Calculated properties

With r²SCAN, we obtain for cubic MgScCu4 in F-43m, no. 216 (under uniaxial strain of -1% in the [111] direction) a volume of 14.2 Å³ per atom.
With PBE0-1/3, we obtain for rhombohedral ordered In0.8Ga0.2P0.4Sb0.6 in R3m, no. 160 a volume of 29.5 Å³ per atom.
With MACE-MPA-0+D3(BJ) (machine-learned potential), we obtain for tetragonal barium trisulfide (BaS3) in P-42_1m, no. 113 (biaxially strained by +1.5% in the (001) plane) a volume of 25.7 Å³ per atom. In experiments on unstrained BaS3 (P21212), the volume is 24.16 Å³/atom (diffraction).
With N12-SX, we obtain for rhombohedral Na4RaP2 in R-3m, no. 166 (under uniaxial strain of -1% in the [1-100] direction) a volume of 25.4 Å³ per atom.
With PET-MAD-S 1.6 (machine-learned potential), we obtain for tetragonal Y4Sc in I4/m, no. 87 a volume of 31.5 Å³ per atom.
Calculations on YScAl2N4 in C2/m (+1.2% biaxial strain in the (010) plane) with MACE-MPA-0+D3(BJ) (machine-learned potential) yield a volume of 10.7 Å³ per atom.
Calculations on rhombohedral Au2InSnSb2 in R3m, no. 160 with optB88-vdW yield a volume of 26.4 Å³ per atom.
With r²SCAN, we obtain for orthorhombic Li3Sc3Ag3Al2Ga in Imm2, no. 44 (biaxially strained by -1% in the (001) plane) a volume of 16.6 Å³ per atom.
With HSE06, we obtain for tetragonal ordered Cs0.5Rb0.5LiSe in P4mm, no. 99 a volume of 28.1 Å³ per atom.
With AM05, we obtain for BaMgHg2Al2 in P-3m1 a volume of 24.0 Å³ per atom.
With r2SCAN+D3(BJ)-ATM, we obtain for AlN in Fm-3m (-1.2% biaxial strain in the (001) plane) a volume of 8.0 Å³ per atom. When unstrained AlN (P63mc) is measured, the volume is 10.43 Å³/atom (diffraction).
With PBEsol, we obtain for monoclinic Li3H3I2ClBr3 in Cm, no. 8 a volume of 24.5 Å³ per atom.